Computed values

PET-MAD-S 1.6 (machine-learned potential) predicts that CaHgF3 in R3c has an atomic volume of 16.5 Å³ per atom.
DFT (PBE) gives NbTi₂Mo₃N₆ in P3m1 an atomic volume of 10.1 Å³ per atom.
r2SCAN meta-GGA gives Na₄LiBr₅ in I4/mmm an atomic volume of 25.3 Å³ per atom.
PET-OMat-S (machine-learned potential) predicts that Pb4Ti2Sb2O13 in Imm2 (-0.75% biaxial strain in the (100) plane) has an atomic volume of 13.9 Å³ per atom.
PBE+U predicts that In₆Cr₂PtO₈ in R-3m has an atomic volume of 15.8 Å³ per atom.
As measured, BiVO4 (I41/amd) has a volume of 14.63 Å³/atom (diffraction). DFT (PBEsol) gives tetragonal zircon BiVO₄ in I4₁/amd an atomic volume of 14.3 Å³ per atom.
As measured, unstrained CaNiGeH (P4/nmm) has a volume of 15.56 Å³/atom (diffraction). PET-OMat-S (machine-learned potential) predicts that CaNiGeH in P4/nmm (+0.5% biaxial strain in the (100) plane) has an atomic volume of 15.5 Å³ per atom.
MACE-MPA-0 (machine-learned potential) predicts that Al₂Ru in Fm-3m has an atomic volume of 16.9 Å³ per atom.
r2SCAN meta-GGA predicts that ZrHf₃Si₄ in Cmc2₁ has an atomic volume of 17.1 Å³ per atom.
PET-OMat-S (machine-learned potential) predicts that GeSi₉ in I-4 has an atomic volume of 20.7 Å³ per atom.
PBE+D3 predicts that Be3ZnS3Se in R3m has an atomic volume of 16.2 Å³ per atom.
vdW-DF predicts that Zn2SnSiO6 in R3 has an atomic volume of 10.9 Å³ per atom.
r2SCAN meta-GGA predicts that KInF₄ in I-4m2 has an atomic volume of 16.6 Å³ per atom.
SevenNet-0 (machine-learned potential) gives HfGe3O8 in P-42m an atomic volume of 10.4 Å³ per atom.
LAK gives SrAl₂Ge₂ in P-3m1 an atomic volume of 23.8 Å³ per atom.
SevenNet-0 (machine-learned potential) gives KLaZr₂O₆ in Amm2 an atomic volume of 14.8 Å³ per atom.
As measured, LiCl (Fm-3m) has a volume of 17.00 Å³/atom (diffraction). r2SCAN meta-GGA gives LiCl in Pm-3m an atomic volume of 17.4 Å³ per atom.
r2SCAN meta-GGA gives Ti2V2CN in C2/m (+0.5% biaxial strain in the (001) plane) an atomic volume of 11.8 Å³ per atom.
DFT (PBE) gives Cd₄MgTe₅ in Imm2 an atomic volume of 35.6 Å³ per atom.
When Li2O (Fm-3m) at ambient pressure is measured, the volume is 8.19 Å³/atom (diffraction). PET-MAD-S 1.6 (machine-learned potential) gives α-Li₂O (pressure: 16 GPa) an atomic volume of 6.9 Å³ per atom.
Experimentally, FeS2 (Pnnm) has a volume of 13.61 Å³/atom (diffraction). DFT (PBEsol) gives orthorhombic FeS₂ an atomic volume of 13.0 Å³ per atom.
When Nb3Sb (Pm-3n) is measured, the volume is 18.24 Å³/atom (diffraction). DFT (PBE) gives Nb₃Sb in Pm-3n an atomic volume of 18.5 Å³ per atom.
rigid-ion Morse (force field) predicts that TiZr2O6 in Immm (at 1.5 GPa) has an atomic volume of 10.6 Å³ per atom.
GFN1-xTB (tight binding) predicts that PbSi₄C₃Ge₂ in R3m (pressure: 6 GPa) has an atomic volume of 15.3 Å³ per atom.